{"compound": "PdAuAgIn", "space_group": "I-4m2, No. 119", "system": "ε_biax = -3.6% in the (100) plane, all other strains zero", "method": "r2SCAN", "avg. NN distance r_NN [Å]": 2.766, "shortest bond length from Au to its first coordination sphere [Å]": 2.772, "distance from Au to its farthest first-shell neighbor [Å]": 2.934}
{"compound": "In3Al2SbTe6", "space_group": "C2/m, No. 12", "method": "SCAN+rVV10", "electronic DOS in a window of about ±0.4 eV centered on the Fermi energy [states/eV per atom]": 0.235}
{"compound": "Ga2Al4N3As3", "space_group": "Pmm2, No. 25", "method": "PET-OMAD-S (machine-learned potential)", "formation energy from the elements [eV per atom]": -0.55}
{"compound": "Ga2AlN3", "space_group": "I-4m2, No. 119", "system": "at p = 10 GPa", "expt.": "Ga2AlN3 (alloy, P63mc): band gap 4.09 eV (film, photoluminescence peak)", "method": "GW (G0W0 from r2SCAN)", "calculated energy band gap [eV]": 4.43}
{"compound": "Nb6PtAl", "space_group": "Pm-3, No. 200", "method": "HSE06", "calculated energy band gap [eV]": 0.00}
{"compound": "Ta3Nb2CN4", "space_group": "P-6m2, No. 187", "method": "PBEsol+DMFT", "calculated energy band gap [eV]": 0.00}
{"compound": "InBPSb", "space_group": "R3m, No. 160", "method": "vdW-DF-cx", "calculated energy band gap [eV]": 0.00}
{"compound": "stannic oxide", "space_group": "I-4, No. 82", "expt.": "SnO2 (P42/mnm): volume 11.91 Å³/atom (diffraction)", "method": "MACE-MPA-0 (machine-learned potential)", "atomic volume [Å³ per atom]": 24.5}